Within HISS, BaYNO [Pca21, no. 29] is found to have a computed E_g (direct) of 3.359 eV. A (1 0 0)-oriented surface of NaBaAgSnSe4 [I-4, no. 82] (7.4 Å thick film) was studied in r2SCAN, where its computed E_g (direct) equals 2.043 eV. The (100) surface of In4GaAs5 [I-4m2] (8.5 Å film) was studied in r2SCAN, where its computed E_g (direct) equals 1.140 eV. In experiments on Ga0.2In0.8As (alloy, F-43m), the band gap is 0.51 eV (film, 300 K, direct; epitaxial single crystal on (100) GaAs, n = 1e17-1e18 cm-3, electroreflectance). Within sX-LDA, the (100) surface of Ba2Sr2P2O [I4/mmm] (4.8 Å film) is found to have a computed E_g (direct) of 0.972 eV. Within HSE06, a (1 0 0)-oriented surface of Sr2GeO4 [P21/m, no. 11] (10.8 Å thick film) is found to have a computed E_g (direct) of 4.637 eV. A (1 0 0)-oriented surface of SrZnO2 [Pna21, no. 33] (9.4 Å thick film) was studied in HISS, where its computed E_g (direct) equals 3.911 eV. As measured, SrZnO2 (Pnma) has a band gap of 3.95 eV (nanostructure, optical absorption edge). CdHgTe2 [P3m1] was studied in HSE06, where its computed E_g (direct) equals 0.558 eV. Within HSEsol+SOC, a sheet of Hf3Zr2S2Se8 [Cm] (2 layers) is found to have a computed E_g (direct) of 1.120 eV.